Calculated properties

crystal; symmetry; system; functional; result; experiment
Ba3 Cd1 O9 Sb2; #164; -; DFT (PBE); "density ρ 6.756 g/cm3; mean nearest-neighbour distance 2.206 angstrom; lattice parameter along the a axis 5.940 angstrom; c lattice constant 7.336 angstrom; average distance from the Sb site to its 6 nearest neighbors 2.030 angstrom"; -
rock-salt VC; Fm-3m; -0.8% biaxial strain in the (001) plane; DFT (PBEsol); "density ρ 6.016 g/cm3; mean nearest-neighbour distance 2.048 angstrom; shortest bond length from C to its first coordination sphere 2.048 angstrom; maximum first-shell bond length around carbon 2.071 angstrom; lattice strain perpendicular to the (001) planes 0.323 %"; unstrained VC (Fm-3m): density = 5.77 g/cm³ (specific gravity)
lutetium oxybromide (LuOBr); #129; -; DFT (PBEsol); "density ρ 7.711 g/cm3; mean nearest-neighbour distance 2.462 angstrom; lattice parameter along the a axis 3.704 angstrom; c lattice constant 8.503 angstrom; average distance from the Lu site to its 4 nearest neighbors 2.148 angstrom"; a = 3.77, c = 8.387 Å
VPtS2Se2; P3m1; -; PBE+D3(BJ); "density ρ 6.756 g/cm3; mean nearest-neighbour distance 2.449 angstrom; lattice parameter along the a axis 3.515 angstrom; c lattice constant 10.75 angstrom; average distance from the V site to its 6 nearest neighbors 2.415 angstrom"; -
TiRuO3 (titanium ruthenium oxide); #161; -; DFT (PBE); "density ρ 6.286 g/cm3; mean nearest-neighbour distance 1.981 angstrom; lattice parameter along the a axis 4.875 angstrom; c lattice constant 15.17 angstrom; average distance from the Ru site to its 6 nearest neighbors 2.074 angstrom"; -
aluminium tantalate (AlTaO4); #30; -; DFT (PBEsol); "density ρ 7.454 g/cm3; mean nearest-neighbour distance 1.891 angstrom; lattice parameter along the a axis 4.840 angstrom; b lattice parameter 4.588 angstrom; c lattice constant 5.457 angstrom; average distance from the Al site to its 6 nearest neighbors 1.933 angstrom"; AlTaO4 (alumotantite, Pbcn): density = 7.47 g/cm³
N2 O1 Zr2; #12; -; DFT (PBE); "density ρ 6.111 g/cm3; mean nearest-neighbour distance 2.149 angstrom; lattice parameter along the a axis 13.75 angstrom; b lattice parameter 3.306 angstrom; c lattice constant 8.257 angstrom; lattice parameter β (conventional cell) 100.4 °"; -
Al1 As1 Bi1 P1; #9; -; DFT (PBEsol); "density ρ 5.869 g/cm3; mean nearest-neighbour distance 2.470 angstrom; lattice parameter along the a axis 8.004 angstrom; b lattice parameter 10.14 angstrom; c lattice constant 6.214 angstrom; lattice parameter β (conventional cell) 129.9 °"; -
LiInSnO4; Pmc21; -; DFT (PBEsol); "density ρ 6.175 g/cm3; mean nearest-neighbour distance 2.057 angstrom; lattice parameter along the a axis 3.218 angstrom; b lattice parameter 9.491 angstrom; c lattice constant 5.362 angstrom; average distance from the Li site to its 5 nearest neighbors 2.211 angstrom"; -
hexagonal Gd2O2S; P-3m1; -; DFT (PBEsol); "density ρ 7.540 g/cm3; mean nearest-neighbour distance 2.403 angstrom; lattice parameter along the a axis 3.820 angstrom; c lattice constant 6.597 angstrom; average distance from the Gd site to its 4 nearest neighbors 2.289 angstrom"; density = 7.34 g/cm³, a = 3.848, c = 6.641 Å (powder, XRD pattern fitting)
niobium mononitride (NbN); #186; -; DFT (PBE); "density ρ 6.752 g/cm3; mean nearest-neighbour distance 1.979 angstrom; lattice parameter along the a axis 3.183 angstrom; c lattice constant 5.995 angstrom; min. NN distance for Nb 1.979 angstrom"; NbN (hexagonal): density = 8.4 g/cm³
HfAl; P-6m2; -; DFT (PBE); "density ρ 8.664 g/cm3; mean nearest-neighbour distance 3.001 angstrom; lattice parameter along the a axis 3.062 angstrom; c lattice constant 4.850 angstrom; average distance from the Al site to its 12 nearest neighbors 3.032 angstrom"; HfAl (Bf type, Cmcm): density = 8.97 g/cm³ (powder, directly measured density)
Al1 Bi2 Ga3 P2; #38; -; DFT (PBE); "density ρ 5.601 g/cm3; mean nearest-neighbour distance 2.525 angstrom; lattice parameter along the a axis 4.195 angstrom; b lattice parameter 8.401 angstrom; c lattice constant 12.05 angstrom; average distance from the Bi site to its 4 nearest neighbors 2.709 angstrom"; -
rutile stannic oxide; #136; -; DFT (PBE); "density ρ 6.591 g/cm3; mean nearest-neighbour distance 2.094 angstrom; lattice parameter along the a axis 4.836 angstrom; c lattice constant 3.247 angstrom; average distance from the Sn site to its 6 nearest neighbors 2.095 angstrom"; density = 7 g/cm³ (cassiterite, synthetic), a = 4.75, c = 3.19 Å (rutile type)
As3 Ga4 P1; #215; -; DFT (PBE); "density ρ 4.833 g/cm3; mean nearest-neighbour distance 2.438 angstrom; lattice parameter along the a axis 5.685 angstrom; average distance from the Ga site to its 4 nearest neighbors 2.462 angstrom"; -
InGa4AlAs6 (indium gallium aluminum arsenide); #156; -; DFT (PBE); "density ρ 4.878 g/cm3; mean nearest-neighbour distance 2.507 angstrom; lattice parameter along the a axis 4.103 angstrom; c lattice constant 20.32 angstrom; average distance from the As site to its 4 nearest neighbors 2.523 angstrom"; -
AlInN2 (aluminum indium nitride); #38; -; PBE+D3(BJ); "density ρ 5.117 g/cm3; mean nearest-neighbour distance 1.904 angstrom; lattice parameter along the a axis 5.559 angstrom; b lattice parameter 3.323 angstrom; c lattice constant 17.90 angstrom; average distance from the In site to its 3 nearest neighbors 2.063 angstrom"; -
Cu5Pb2O6 (copper lead oxide); #162; -; DFT (PBE); "density ρ 7.565 g/cm3; mean nearest-neighbour distance 1.967 angstrom; lattice parameter along the a axis 5.920 angstrom; c lattice constant 5.990 angstrom; average first-shell bond length around the Cu site 1.910 angstrom"; -
RbLaSn2O6; I-42m; -; DFT (PBEsol); "density ρ 6.866 g/cm3; mean nearest-neighbour distance 2.182 angstrom; lattice parameter along the a axis 5.696 angstrom; c lattice constant 8.317 angstrom; average distance from the Rb site to its 20 nearest neighbors 3.153 angstrom"; -
L12 FePd3; -; +2.4% biaxial strain in the (110) plane; DFT (PBEsol); "density ρ 10.80 g/cm3; mean nearest-neighbour distance 2.658 angstrom; shortest bond length from Fe to its first coordination sphere 2.658 angstrom; maximum first-shell bond length around iron 2.770 angstrom; lattice strain perpendicular to the (110) planes -1.744 %"; -
vacancy-ordered double perovskite cesium tin(IV) chloride; -; -; r2SCAN meta-GGA; "density ρ 3.444 g/cm3; mean nearest-neighbour distance 2.733 angstrom; lattice parameter along the a axis 10.48 angstrom; average distance from the Cs site to its 12 nearest neighbors 3.710 angstrom"; a = 10.372 Å (cubic vacancy-ordered perovskite, powder XRD)
NaCl-type copper(II) oxide; -; -; DFT (PBEsol); "density ρ 7.247 g/cm3; mean nearest-neighbour distance 2.089 angstrom; lattice parameter along the a axis 4.178 angstrom; average distance from the Cu site to its 6 nearest neighbors 2.089 angstrom"; CuO (C2/c): density = 6.35 g/cm³ (298 K)
HfMoN2 (hafnium molybdenum nitride); #164; -; r2SCAN meta-GGA; "density ρ 11.68 g/cm3; mean nearest-neighbour distance 2.177 angstrom; lattice parameter along the a axis 3.001 angstrom; c lattice constant 11.03 angstrom; average distance from the Mo site to its 6 nearest neighbors 2.179 angstrom"; -
Ba2PbWO6 (barium lead tungsten oxide); #87; -; DFT (PBEsol); "density ρ 7.993 g/cm3; mean nearest-neighbour distance 2.138 angstrom; lattice parameter along the a axis 6.008 angstrom; c lattice constant 8.767 angstrom; average distance from the Pb site to its 6 nearest neighbors 2.462 angstrom"; -